{"compound": "Hg2Mo2O7 (mercury molybdenum oxide)", "space_group": "P-1", "method": "DFT-r2SCAN", "theoretical smallest direct gap [eV]": 2.45}
{"compound": "CuInSnS4", "space_group": "Imma", "method": "DFT-HSE06", "theoretical smallest direct gap [eV]": 1.53, "lab value": "CuInSnS4 (I-4): band gap 1.4 eV (nanostructure, UV-vis absorption)"}
{"compound": "AgBiTe2 (silver bismuth telluride)", "space_group": "R-3m", "method": "r2SCANh", "theoretical smallest direct gap [eV]": 1.58, "density [g/cc]": 8.03, "decomposition energy ΔEd (compound minus competing phases) [meV/atom]": 27, "lab value": "AgBiTe2 (rocksalt (B1), Fm-3m): band gap 0.3 eV; AgBiTe2 (room-temperature phase, hexagonal): density 8.3 g/cm³ (298 K, not thermodynamically stable, X-ray)"}
{"compound": "CsCu5S3 (cesium copper sulfide)", "space_group": "Pmma", "method": "DFT-HSE06", "theoretical smallest direct gap [eV]": 1.26, "theoretical band-gap energy (incl. SOC) [eV]": 1.24, "lab value": "band gap 1.41 eV (UV-vis diffuse reflectance)"}
{"compound": "HgCu2GeTeSe3", "space_group": "Cm", "method": "DFT-HSE06", "theoretical smallest direct gap [eV]": 0.43, "theoretical band-gap energy (incl. SOC) [eV]": 0.31}
{"compound": "Na4PbO4 (sodium lead oxide)", "space_group": "P-1", "method": "DFT-HSE06", "theoretical smallest direct gap [eV]": 2.82}
{"compound": "Ga2MgSiN4", "space_group": "Pmn21", "method": "DFT-HSE06", "theoretical smallest direct gap [eV]": 4.53, "theoretical band-gap energy (incl. SOC) [eV]": 4.45}
{"compound": "CoHPO3·H2O", "space_group": "Pca21", "method": "DFT-HSE06", "theoretical smallest direct gap [eV]": 4.62}